DFT results

Q: What does r2SCAN+D4 give for K4H2ClBr (space group No. 10) (biaxial ε∥ = +1.5%, (001) plane)?
A: The strain energy Es is 1.033 meV/atom and the mean in-plane stress σ∥ (positive = tensile) is 0.384 GPa.

Q: What does AM05 give for Ti2ZnN (space group P63/mmc)?
A: The V/N is 12.8 A^3/atom.

Q: What does HISS+SOC give for TiTaCu (space group No. 129) (cell parameters taken from TiWCu)?
A: The theoretical band gap is 0.00 eV.

Q: What does HSE06 give for Zn (space group Fm-3m)?
A: The theoretical band gap is 0.00 eV.
Measurements on Zn (P63/mmc) find a band gap of 0 eV (a metal, no gap).